{"compound": "BaSi", "space_group": "Cmcm", "method": "LDA", "average volume per atom [A^3/atom]": 29.4, "observed": "volume 30.97 Å³/atom (diffraction)"}